DFT results

HfZr7 [P-6m2] was studied in r2SCAN, where its calculated energy band gap equals 0.00 eV. SbTe16Se7O56 [Cm] was studied in HSE06+D3, where its calculated energy band gap equals 0.00 eV. Within DD-r2SCANH with spin-orbit coupling, PbBe15Te8S8 [C2] is found to have a calculated energy band gap of 2.08 eV. La2Pt3Ge [Pmm2] was studied in r2SCAN+rVV10, where its calculated energy band gap equals 0.00 eV. BaGa2As2 [P21/c] was studied in HSE06 with spin-orbit coupling, where its calculated energy band gap equals 1.67 eV. Within r2SCAN, PbAs2O6 [P-31m] is found to have a calculated energy band gap of 2.97 eV. Within G0W0 with spin-orbit coupling, CaSn2P2 [P63/mmc] is found to have a calculated energy band gap of 1.01 eV. Li2SnN2 [I-42d] was studied in HSE06, where its calculated energy band gap equals 2.27 eV. In2TeS5 [P1] was studied in DD-r2SCANH with spin-orbit coupling, where its calculated energy band gap equals 2.81 eV. Within r2SCAN, Y4As3 [I-43d] is found to have a calculated energy band gap of 0.00 eV. Within HSE06, CaZn2F6 [P-31m] is found to have a calculated energy band gap of 7.29 eV. Within HSE06, Zr2FeNiSb2 [R3m] is found to have a calculated energy band gap of 1.35 eV. Within G0W0 with spin-orbit coupling, Y2Mo4O15 [P21/c] is found to have a calculated energy band gap of 5.75 eV. As measured, it has a band gap of 3.5 eV (monoclinic, powder, UV-vis diffuse reflectance). Bi4O3(BO3)2 [P21/c] was studied in DD-RSH-CAM with spin-orbit coupling, where its calculated energy band gap equals 4.31 eV. As measured, it has a band gap of 3.02 eV. HoInGe2O7 [C2] was studied in HSE06 (remark: 4f levels left out), where its calculated energy band gap equals 4.74 eV. Within HSE06, Bi4SiSe7 [P-3m1] is found to have a calculated energy band gap of 0.80 eV.